Crystal & Symmetry & Case & Functional & Remark & Result & measured \\
\hline
MgInAlO4 & R3m & (11-20) surface, 4.9 Å film & PBE & - & electron affinity 3.94 eV & - \\
layered LiTiO2 & R-3m & (11-20) surface, 5.8 Å film & PBEsol & - & γ$_{surf}$ 1.78 J/m2 & - \\
α-elemental iron & - & - & PBE & - & density of states N(E) averaged over approximately E$_{F}$ ± 0.4 eV 0.934 states/eV per atom; DOS spin polarization near E$_{F}$ 30.85 %; highest spin magnetic moment among all atomic sites 2.200 μB & ordered moment 2.22 μB (bcc, for Fe, polarised neutron diffraction) \\
WC-type niobium(III) nitride & - & neutral niobium monovacancy, 36-atom cell & r2SCAN & - & density of states N(E) averaged over approximately E$_{F}$ ± 0.4 eV 0.195 states/eV per atom & - \\
RuNi & #123 & - & r2SCAN & - & mean atomic volume 12.1 A^3/atom & - \\
CsO$_{2}$ (caesium superoxide) & #139 & neutral oxygen interstitial, under -2% of biaxial strain in the (001) plane, 24-atom cell, Cs-rich & LDA & doubtful: it includes the strain energy of another functional's geometry & E$_{f}$ 1.39 eV & - \\
L10 NiPd & #123 & - & PBEsol & - & mean atomic volume 12.6 A^3/atom & - \\
double perovskite Cs$_{2}$AgInF$_{6}$ & - & fluorine-site oxygen, 8.33% O & r2SCAN & - & ⟨d$_{NN}$⟩ at the dopant site 2.048 Å; atomic volume change ΔΩ/Ω$_{0}$ -3.033 % & - \\
NbWMo & #156 & - & r2SCAN & - & lattice parameter a 4.526 Å; lattice parameter c 2.776 Å & - \\
ordered Sn$_{0.0625}$Ge$_{0.9375}$ & #156 & neutral germanium monovacancy (site 3 of 15), 48-atom cell & AM05 & - & total spin magnetic moment of the cell 0.004 μB; highest spin magnetic moment among all atomic sites 0.000 μB & - \\
3R-niobium(IV) selenide & - & atomically thin sheet, 3 layers & PBE+D3(BJ) & doubtful: the k-mesh, or the interpolation on it, may be too coarse & density of states N(E) averaged over approximately E$_{F}$ ± 0.2 eV 0.866 states/eV per atom & - \\
ordered Hf$_{0.75}$Ti$_{0.25}$O$_{2}$ & #21 & - & PBE & doubtful: it includes the strain energy of another functional's geometry & energy of mixing ΔE$_{mix}$ (reference states: TiO$_{2}$ and HfO$_{2}$, both in space group I41/amd) 12.57 meV/atom & - \\
Ga$_{3}$SbAs$_{2}$ & #156 & - & r2SCAN+D3(BJ) & - & calculated energy gap 0.00 eV & - \\
AgAl$_{3}$ & #65 & aluminum-site indium (next to 4 Ag and 8 Al), 1 in 24 & PBEsol & - & lattice parameter a 5.674 Å; unit-cell parameter b 8.044 Å; lattice parameter c 2.897 Å; mean distance between the dopant and its 12 nearest neighbours 2.922 Å; atomic volume change ΔΩ/Ω$_{0}$ 1.510 % & - \\
NiSb2 & Pnnm & (010) surface, 6.3 Å film & PBEsol & - & work function φ 4.41 eV & - \\
La$_{2}$ScAlO$_{6}$ & #8 & - & PBEsol & - & average distance between Sc and its 5 nearest neighbours 2.049 Å; average distance between Al and its 5 nearest neighbours 1.925 Å & - \\
Ti$_{2}$Ga(10-10) slab & #194 & 15.5 Å film & PBEsol & - & γ$_{surf}$ 2.34 J/m2 & - \\
ordered Ba$_{0.5}$Sr$_{0.5}$TiO$_{3}$ & #44 & - & PBE & - & energy of mixing ΔE$_{mix}$ (reference states: BaTiO$_{3}$ and SrTiO$_{3}$, both in space group Amm2) 9.378 meV/atom & - \\
Al$_{7}$PAs$_{6}$ & #160 & neutral aluminum on the arsenic site (site 4 of 6), 56-atom cell & PBE0 & - & highest spin magnetic moment among all atomic sites 0.193 μB & - \\
YbBiSb(010) slab & #38 & 9.1 Å film & PBE & doubtful & density of states N(E) averaged over approximately E$_{F}$ ± 0.2 eV 1.027 states/eV per atom & - \\
NiGe (nickel monogermanide) & - & (001)-oriented slab, about 9 Å thick & PBEsol & - & work function φ 4.56 eV & - \\
Be5O4S & R3m & neutral Be vacancy (site 4 of 5), 40-atom cell, from the pure elements & MACE-MPA-0 (machine-learned potential) & - & E$_{f}$ 3.86 eV & - \\
fluorite-type cobalt disilicide & #225 & neutral silicon interstitial, 24-atom cell, Co-rich & PBEsol & - & E$_{f}$ 2.93 eV & - \\
alpha-trisilicon tetranitride & - & neutral nitrogen monovacancy (site 2 of 4), 28-atom cell & HSE06 & - & calculated largest spacing between adjacent energy levels near the Fermi level 3.097 eV; calculated ε(lowest unoccupied) − ε(highest occupied) 0.000 eV; total spin magnetic moment of the cell 1 μB; highest spin magnetic moment among all atomic sites 0.110 μB & undoped Si3N4 (P31c): optical gap 5.6 eV (powder, diffuse reflectance edge) \\